B₂F₈LiNa (space group Cm), spin polarisation off; PBE; volume 12.9 Å³ per atom
Hf₃Ni₃Sb₄ (space group Cm); r2SCAN+rVV10; formation energy -0.60 eV per atom
GaScZn (space group P6̄m2); r2SCAN; volume 17.4 Å³ per atom
Co₂Cs₇O₁₀ (space group Cm); r2SCAN+U; net magnetic moment 0.00 μB per atom
L12 LuPt₃; r2SCAN; formation energy -1.12 eV per atom
PdTeSe (space group P3m1); r2SCAN; density 7.70 g/cm³; energy above competing phases 7 meV/atom; cohesive energy 3.29 eV/atom; states at Fermi level 0.42 per eV per atom
HgO₂Rb₂ (space group I4/mmm); PBE; volume 25.8 Å³ per atom [experiment: volume = 24.20 Å³/atom (diffraction)]
YMgPt4B4 (space group C2); r2SCAN; shear modulus 53 GPa; Young's modulus 143 GPa